Calculated properties

## CoPtNi2Si4 (P21/m)
DFT (PBE) results
cell volume per atom: 13.0 Å³ per atom

## Al3InSb4 (P-43m)
PET-OMat-S (machine-learned potential) results
cell volume per atom: 31.7 Å³ per atom

## SbI3ClF7 (P1)
r2SCAN+D3(BJ)-ATM results
cell volume per atom: 24.3 Å³ per atom

## Ag5Cl3I2 (Immm)
PET-OMAD-S (machine-learned potential) results
cell volume per atom: 22.9 Å³ per atom

## NbWS4 (Cm)
PBE+D3(BJ) results
cell volume per atom: 17.8 Å³ per atom

## LiCl (I4/mmm)
DFT (PBEsol) results
cell volume per atom: 16.5 Å³ per atom
observed: LiCl (Fm-3m): volume = 17.00 Å³/atom (diffraction)

## gamma-germanium nitride
DFT (PBEsol) results
cell volume per atom: 10.2 Å³ per atom

## NaLiTaNbO6 (R3)
DFT (PBE) results
cell volume per atom: 12.5 Å³ per atom